| Crystal | Space group | expt. | Theory | Calculated band gap [eV] |
|---|---|---|---|---|
| SnP2S6 | No. 146 | band gap = 2.3 eV (layered rhombohedral R3, single crystal, UV-Vis-NIR transmission) | HSE06+D3 | 2.3 |
| CsAuO2 (cesium gold oxide) | No. 63 | - | HSE06 | 3.3 |
| LiMgBO3 | P-1 | - | HSE06 | 6.6 |
| CaMg2Zn3P4 (calcium magnesium zinc phosphide) | No. 164 | - | r²SCANh | 1.4 |